Formula  Symmetry  Case  Theory  Remark  Result  experimental value
WO3  Pbcn  +1.2% uniaxial strain along [001]  r2SCAN meta-GGA  -  volume per atom 13.5 Å³ per atom  unstrained WO3 (P21/c): volume 13.24 Å³/atom (diffraction)
Ba2CoOsO6  Fm-3m  -  HSE06 hybrid DFT  -  maximum local spin moment 2.726 Bohr magnetons  -
RhCoCdAl  F4̄3m  -  DFT (PBEsol)  -  lowest Γ-point phonon frequency excluding acoustic modes (imaginary reported as negative) 182.9 cm⁻¹  -
CuNiSbS3  P212121  +1% biaxial strain in the (001) plane  r2SCAN meta-GGA  -  maximum first-shell bond length around copper 2.287 Å; strain component in the direction normal to (001) -0.813 %  -
RuGe  C2/m  -  optPBE-vdW  -  D(E) averaged from about 0.2 eV below to about 0.2 eV above EF 0.692 states/eV per atom  -
UCo₂Si₂  Fmmm  -  r2SCAN meta-GGA  -  total magnetic moment per atom 0.16 μB per atom  -
NiAs-type IrSn  -  ε_biax = +1.5% in the (112̄0) plane  HSE06 hybrid DFT  -  D(E) averaged from about 0.2 eV below to about 0.2 eV above EF 0.289 states/eV per atom; mean Fermi speed 10.23 10⁵ m/s; strain energy Es 5.236 meV per atom; mean in-plane stress (negative in compression) 2.957 GPa  -
Fe₃PtNi₄  Pmmm  -  DFT (PBEsol)  -  ΔHf -0.05 eV atom⁻¹  -
CuScAlSe₂Te₂  C2  -  HSE06 hybrid DFT  -  calculated VBM–CBM gap 0.00 eV  -
CrPt₄AuP  P4/mmm  -  AM05  -  D(E) averaged from about 0.2 eV below to about 0.2 eV above EF 0.742 states/eV per atom; spin polarization near the Fermi level 65.48 %; maximum local spin moment 3.240 Bohr magnetons  -
C₁₀H₆Cl₂N₂S₂  P1̄  1 GPa  r²SCAN+D3(BJ)  -  electron effective mass 0.85 m₀  -
V₂Pd₃  I4/mmm  +3% axial strain in the [110] direction  DFT (PBEsol)  -  volume per atom 13.9 Å³ per atom  -
Hf₃ZrS₅Te₃  P3m1  ε_biax = +2.4% in the (0001) plane  rev-vdW-DF2  -  volume per atom 25.8 Å³ per atom  -
ScRhSn  Pnma  -  r2SCAN meta-GGA  -  ΔHf -0.86 eV atom⁻¹  -
Nb₅CN₄  R3̄m  5 GPa  DFT (PBEsol)  -  calculated VBM–CBM gap 0.00 eV  -
omega-phase Ti  -  shear strain of +2.4% between the [112̄0] and [11̄00] directions  AM05  -  calculated VBM–CBM gap 0.00 eV  unstrained Ti (P63/mmc): band gap 0 eV (a metal, no gap)
Ca₂LaLuCu₂Se₆  Pm  -  MVS  -  calculated direct band gap 0.971 eV  -
PbSnTe₂  P4/mmm  ε_biax = -1.5% in the (001) plane  DFT (PBEsol)  -  calculated VBM–CBM gap 0.00 eV  -
PbRhF₆  R3̄  keeping the SnRhF₆ lattice  r2SCAN meta-GGA  -  D(E) averaged from about 0.2 eV below to about 0.2 eV above EF 0.677 states/eV per atom; spin polarization near the Fermi level -95.75 %; maximum local spin moment 0.618 Bohr magnetons  -
HfGeN₂O  Cc  ε_biax = -1% in the (001) plane  G0W0+BSE  -  refractive index at 589 nm including excitonic effects 2.165  -
Cu₃Sn  P6₃/mmc  ε_biax = -1.2% in the (112̄0) plane  r2SCAN meta-GGA  -  strain energy Es 2.099 meV per atom; mean in-plane stress (negative in compression) -1.980 GPa  -
Sn₂CdS₃  Cmmm  Cmmm-ordered  r2SCAN meta-GGA  -  volume per atom 23.1 Å³ per atom  -
BiO2  C2/c  +2% biaxial strain in the (001) plane  evGW0@r²SCAN  -  calculated direct band gap 2.343 eV  unstrained BiO2 (monoclinic, C2/c): optical gap 2.0 eV (powder, UV-Vis diffuse reflectance)
ZnWO₄  P2/c  -  DFT (PBEsol)  -  electron effective mass 1.37 m₀  -
Np  P4/nmm  ε_biax = +3% in the (001) plane  r2SCAN meta-GGA  -  calculated VBM–CBM gap 0.00 eV  unstrained Np (β, P4/nmm): band gap 0 eV (metallic, no gap)
Rb3CrO8  I-42m  -  vdW-DF2  -  maximum local spin moment 1.113 Bohr magnetons  -
BeMgHgSe₃  Cm  -  HSE06 hybrid DFT  -  volume per atom 23.7 Å³ per atom  -
ordered Mo₀.₅W₀.₅C  P6̄m2  keeping the NbMoC₂ lattice  WC  -  D(E) averaged from about 0.2 eV below to about 0.2 eV above EF 0.207 states/eV per atom; mean Fermi speed 4.809 10⁵ m/s  -
Yb2O2S  P-3m1  -  DD-PBE0  4f levels left out  calculated VBM–CBM gap 4.44 eV  -
CuIn₃As₂S₂  P4̄m2  -  HSE06 hybrid DFT  -  calculated direct band gap 0.666 eV  -
W4NiGaS8  F-43m  -  PET-OMat-S (machine-learned potential)  -  bulk modulus B0 113 GPa  -
CdAt₂  I4̄2d  -  r2SCAN meta-GGA  -  bulk modulus B0 8 GPa  -